First-principles data

We ran hybrid DFT (HSE06) on a Sr dopant on a Mg site (Sr_{Mg}) in orthorhombic magnesium silicon nitride (space group Pna21) (1 in 8) and found that its calculated widest DOS gap near the Fermi level EF is 4.995 eV and its calculated ε(lowest unoccupied) − ε(highest occupied) is 4.995 eV. Experimentally, undoped MgSiN2 (Pna21) has a band gap of 5.6 eV (X-ray emission and absorption).

We ran optB86b-vdW on a Pd dopant on a Li site (Pd_{Li}) in ferroelectric lithium metaniobate (1 in 14) (remark: doubtful) and found that its calculated widest DOS gap near the Fermi level EF is 0.974 eV. Measurements on undoped LiNbO3 (R3c) find an optical gap of 3.91 eV (UV absorption edge at an absorption coefficient of 20 cm-1).